Calculated properties

When TaV2O6 (No. 136) is calculated with r2SCAN+rVV10, the formation energy is -2.88 eV/atom.

Experiment gives TiOBr (Pmmn) a band gap of 2.0 eV (single crystal, transmittance edge). We ran r2SCAN+DMFT on the frontier bands at 600 K, paramagnetic on TiOBr (Pmmn) and found that its frontier-band DMFT gap in the paramagnetic phase is 2.3 eV and its persistent local magnetic moment (frontier-band DMFT) is 1 Bohr magnetons.

When GdWC2 (No. 62) is calculated with r2SCAN meta-GGA, the G is 115.4 GPa and the tensile modulus is 292 GPa.

When LaCBr (No. 12) is calculated with r2SCAN meta-GGA, the crystal density is 4.87 g/cm^3, the formation energy with respect to competing phases is 21 meV atom⁻¹, the cohesion energy is 5.62 eV/atom and the electronic DOS g(EF) is 0.39 per eV per atom.

We ran r2SCAN+rVV10 with independent particles and HSE06's gap, where absorption reaches 1 per μm on Bi2CuO2I3 (No. 129) (gap: HSE06, wavelength: 589, thickness: 500) and found that its absorption onset (α = 1 μm⁻¹) is 2.36 eV.

We ran r2SCAN meta-GGA on Ac2Ti2As2O3 (No. 139) and found that its mean atomic volume is 18.8 Å3/atom.

When Be2PI (No. 59) is calculated with r2SCAN+rVV10, the crystal density is 3.57 g/cm^3, the formation energy with respect to competing phases is 64 meV atom⁻¹ and the cohesion energy is 3.58 eV/atom.

When MnRhPdAs (P4/nmm) is calculated with r2SCAN meta-GGA, the largest local moment is 4.04 Bohr magnetons, the saturation magnetization is 0.85 T, the abs(P(EF)) is 49 % and the magnetic energy difference ΔE = E_other − EFM (lowest-energy other order) is 45 meV per magnetic atom.

We ran r2SCAN meta-GGA on Mg2Zr7Pt (No. 123) (remark: the magnetic order is undecided) and found that its largest local moment is 0.39 Bohr magnetons, its saturation magnetization is 0.08 T, its abs(P(EF)) is 3 % and its magnetic energy difference ΔE = E_other − EFM (lowest-energy other order) is -0.1 meV per magnetic atom.

When Ba3Zr3O6N2 (No. 12) is calculated with HSE06 hybrid DFT, the calculated minimum vertical gap between the valence and conduction bands is 3.33 eV.

We ran HSE06 hybrid DFT on La2Cd3As4 (No. 156) and found that its calculated energy gap is 0.49 eV.

We ran r2SCAN meta-GGA on Sr2NiIrO6 (No. 12) and found that its calculated energy gap is 0.77 eV.